{"formula": "CdHg3Se4", "sg": "Pmn2_1", "case": "P dopant on a Se site (P_{Se}) (site 1 of 3), 1 in 16", "xc": "vdW-DF2", "remark": "doubtful: it includes the strain energy of another functional's geometry", "substitution energy [eV]": 1.44}
{"formula": "TiNb2V3N6", "sg": "P1", "case": "neutral vanadium on the Nb site (site 1 of 2), 36-atom cell, from the pure elements", "xc": "PBEsol", "formation energy [eV]": 0.10}
{"formula": "Ti3Cr2Si3", "sg": "P6_3/mcm", "xc": "v2-sregTM", "density of states within about 0.4 eV of the Fermi level [states/eV per atom]": 0.749}
{"formula": "Y3Pd2", "sg": "R-3", "case": "neutral Pd interstitial (Pd_{i}), 30-atom cell, Y-rich", "xc": "HSE06", "remark": "doubtful: it includes the strain energy of another functional's geometry", "formation energy [eV]": 0.72}
{"formula": "CuFeBr2I2", "sg": "P1", "xc": "r2SCAN", "calculated widest gap near the Fermi level [eV]": 0.853, "calculated gap between filled and empty levels [eV]": 0.853}
{"formula": "Ba4Se3Te", "sg": "Pmmm", "xc": "PBEsol", "volume [Å³ per atom]": 37.0}
{"formula": "Ta2MoSi2C5", "sg": "P3m1", "case": "neutral Ta on the Mo site (Ta_{Mo}), 40-atom cell, from the pure elements", "xc": "HSE06", "remark": "doubtful: it includes the strain energy of another functional's geometry", "formation energy [eV]": -1.34}
{"formula": "NpH2", "sg": "Fm-3m", "lab value": "a = 5.343 Å", "xc": "PBEsol", "remark": "not the ground state", "lattice constant a [Å]": 5.147}